| formula | space group | case | theory | remark | result | measured |
|---|---|---|---|---|---|---|
| CrIr3 | No. 221 | - | DFT-PBEsol | - | net magnetization 0.30 Bohr magnetons per atom | - |
| Ga2BP3 | No. 44 | - | DFT-PBEsol | - | mean atomic volume 16.9 Å^3/atom | - |
| MgW | Cmmm | -0.75% biaxial strain in the (001) plane | SCAN | - | density of electronic states g(E) within roughly 0.2 eV on either side of the Fermi level 0.519 states/eV per atom; average Fermi velocity 5.469 10⁵ m/s; strain energy 2.567 meV per atom; avg. in-plane stress (+ = tension) -3.330 GPa | - |
| Ba3HfTi2O9 | No. 38 | [001] axis strained uniaxially by -2.4% | SevenNet-l3i5+D3(BJ) (machine-learned potential) | - | strain energy 4.709 meV per atom; uniaxial tensile stress (negative in compression) -4.688 GPa | - |
| ThRh2Si2 | No. 139 | ε_biax = -1.2% in the (100) plane | DFT-r2SCAN | - | lowest optical phonon frequency at Γ (imaginary shown as negative) 115.9 cm⁻¹ | - |
| In2Ga5As7 | No. 8 | ordering with Cm symmetry, 48% of pairs unlike | DFT-PBE | - | heat of formation -0.31 eV/atom | - |
| Mg2HfZrO6 | No. 123 | - | HSE06@PBE | - | calculated Eg 2.18 eV | - |
| pyrargyrite (Ag3SbS3) | - | pressurized to 1 GPa | PET-OMat-S (machine-learned potential) | - | mean atomic volume 22.6 Å^3/atom | Ag3SbS3 (R3c) at ambient pressure: volume = 21.91 Å³/atom (diffraction) |
| CsCrSn3O8 | Cm | - | PBE+U | - | net magnetization 0.23 Bohr magnetons per atom | - |
| TaVN2 | No. 174 | [0001] axis strained uniaxially by -0.75% | DFT-PBE | - | mean atomic volume 10.4 Å^3/atom | - |
| NiPt | No. 221 | - | DFT-PBE | - | heat of formation -0.01 eV/atom | NiPt (P4/mmm): formation enthalpy = -19 kJ/mol (298 K, calorimetry) |
| cubic PbHfO3 | Pm-3m | - | DFT-PBE | - | length of lattice vector a 4.156 Å; calculated density 10.03 g/cm3; mean NN distance 2.250 Å | - |
| ZrSi5N8 | R-3m | - | HSE06@PBE | - | calculated Eg 3.06 eV | - |
| zinc-blende GaN | No. 216 | pressurized to 4.5 GPa | GW (G₀W₀@PBE) | - | calculated Eg 2.81 eV | GaN (zincblende, F-43m) at ambient pressure: band gap = 3.3 eV (0 K, direct) |
| Mg3S2Te | No. 156 | - | DFT (LDA) | doubtful | direction-averaged optical dielectric constant 4.830; zero-frequency electronic refractive index (directional average) 2.198 | - |
| VCoSi4 | No. 166 | - | DFT-PBEsol | - | heat of formation -0.36 eV/atom | - |
| SnSi5 | No. 12 | - | GFN1-xTB (tight binding) | - | VRH shear modulus G 36.51 GPa; E_Hill 94.55 GPa; polycrystalline Poisson's ratio ν (Hill average) 0.295; theoretical Vickers hardness (Hv, empirical model) 5.513 GPa; longitudinal sound speed in the polycrystalline material 6.392 km s⁻¹; S-wave velocity of the polycrystalline material 3.449 km s⁻¹ | - |
| GeSi2 | No. 8 | [010] axis strained uniaxially by -0.8% | Tersoff (force field) | - | strain energy 0.565 meV per atom; uniaxial tensile stress (negative in compression) -0.967 GPa | - |
| MnLi | Pm-3m | - | DFT-PBE | - | net magnetization 0.00 Bohr magnetons per atom | - |
| Mn6PtNi5 | P2/m | -3.6% biaxial strain in the (010) plane | DFT-PBE | - | length of lattice vector a 6.557 Å; length of lattice vector b 3.096 Å; lattice parameter c 8.162 Å; calculated density 8.810 g/cm3; mean NN distance 2.527 Å; shortest center-to-vertex distance in the Pt coordination polyhedron 2.627 Å | - |
| Hf2N2O | I4/mmm | - | PBE+U | doubtful | mh* (harmonic average over directions) 0.547 mₑ | - |
| Fe2PtNi | No. 47 | - | r2SCAN+rVV10 | - | density of electronic states g(E) within roughly 0.2 eV on either side of the Fermi level 0.580 states/eV per atom; average Fermi velocity 4.796 10⁵ m/s; DOS spin polarization near EF -50.12 %; largest local spin magnetic moment μ_spin 3.023 Bohr magnetons | - |
| SbGaAl2N4 | No. 156 | - | PET-OMat-S (machine-learned potential) | - | heat of formation -0.58 eV/atom | - |
| Sn4SSe3 | No. 6 | - | DFT-PBE | - | electron band mass 0.18 mₑ | - |